## Nb4AlC3 [P63/mmc], (10-11) surface
PBEsol results
surface energy: 2.56 J/m²

## orthorhombic La9Ni5O19(100) surface [Fmm2]
r2SCAN results
ionization energy: 4.57 eV

## orthorhombic Fe5Al6(100) surface [Immm]
r2SCAN results
surface energy: 1.69 J/m²

## orthorhombic PrAgAs2 [Pnma]
r²SCAN+rVV10 results
volume: 21.9 Å³ per atom
expt.: volume 21.57 Å³/atom (diffraction)